We ran DFT-r2SCAN on TaMnFe₄ [F4̄3m, no. 216] and found that its ΔHf is -0.11 eV/atom. When MnO [Pm, no. 6] is calculated with r2SCAN+U, the ΔHf is -1.89 eV/atom. In experiments on MnO (Fm-3m), the formation enthalpy is -385.2 kJ/mol (powder, tabulated thermochemical value). When Sc₂CoSi₂ [C2/m, no. 12] is calculated with DFT-PBE, the ΔHf is -0.84 eV/atom. We ran r2SCAN+U on Mn₂F₅ [Pc, no. 7] and found that its ΔHf is -2.77 eV/atom. When RbCrBr₃ [Pm3̄m, no. 221] is calculated with r2SCAN+rVV10, the ΔHf is -1.42 eV/atom. We ran DFT-r2SCAN on CsMn₂Be₂As₃ [P4mm, no. 99] and found that its ΔHf is -0.43 eV/atom. We ran r2SCAN+U on FeClF [P21] and found that its ΔHf is -1.78 eV/atom. We ran r2SCAN+U on Mn₃O₅ [P1̄, no. 2] and found that its ΔHf is -1.93 eV/atom. When RuTa₂S₂ [I4/mmm, no. 139] is calculated with DFT-PBE, the ΔHf is -0.54 eV/atom. When Zr2CN [R-3m] is calculated with DFT-r2SCAN, the ΔHf is -1.53 eV/atom. When NaRuIrO₆ [P312, no. 149] is calculated with r2SCAN+rVV10, the ΔHf is -1.08 eV/atom. We ran r2SCAN+rVV10 on HgO₂ [Pbca, no. 61] and found that its ΔHf is -0.02 eV/atom. We ran DFT-r2SCAN on BaSi₅PN₉ [Cm, no. 8] and found that its ΔHf is -1.24 eV/atom. When Cs₂KCoI₆ [Fm3̄m, no. 225] is calculated with DFT-r2SCAN, the ΔHf is -1.07 eV/atom. When SbCl₅ [P6₃/mmc, no. 194] is calculated with optB86b-vdW, the ΔHf is -0.80 eV/atom. When Ca₃Ni₂Ge₇ [Cmmm, no. 65] is calculated with DFT-r2SCAN, the ΔHf is -0.45 eV/atom. When Sc₂PtCu [Fm3̄m, no. 225] is calculated with DFT-PBE, the ΔHf is -0.80 eV/atom. We ran DFT-PBE on YCo₂ [Cmcm, no. 63] and found that its ΔHf is -0.13 eV/atom. When ICl [P21/c] is calculated with r2SCAN+D4, the ΔHf is -0.24 eV/atom. Measurements on it find a formation enthalpy of -8.44 kcal/mol, or -0.183 eV/atom (α, 298 K). When Cs₂NaAlF₆ [Fm3̄m, no. 225] (no spin) is calculated with DFT-r2SCAN, the ΔHf is -3.42 eV/atom. When CeTh7 [Fm-3m] is calculated with DFT-r2SCAN, the ΔHf is 0.01 eV/atom. When KHf3Te6 [R-3] (no spin) is calculated with r2SCAN+rVV10, the ΔHf is -1.04 eV/atom. When CaPt(CN)₂ [Cmcm, no. 63] is calculated with DFT-r2SCAN, the ΔHf is -0.45 eV/atom. We ran DFT-r2SCAN on Li₄CrS₂Br₃ [P3̄m1, no. 164] and found that its ΔHf is -1.53 eV/atom.